Computed values

## Mg6AsP2Br3 [R32]
PET-OMAD-S (machine-learned potential) results
V/N: 24.7 Å^3/atom

## Hf2Al3NbC6 [C2, monoclinic]
MACE-MPA-0 (machine-learned potential) results
shear sound speed (polycrystalline): 3.705 km s⁻¹
θD^el: 547.2 K

## CsMnP [P4/nmm, tetragonal]
DFT-PBEsol results
unit-cell parameter a: 3.809 Å
length of lattice vector c: 12.10 Å
ρ_calc: 4.140 g cm⁻³
mean NN distance: 2.652 Å
shortest interatomic distance d_min: 2.261 Å
measured: a = 4.28 Å (powder, 5 K, neutron diffraction)

## Hf2CSi [Pmn21]
DFT-PBE results
remark: doubtful: it includes the strain energy of another functional's geometry
E_form: -0.54 eV/atom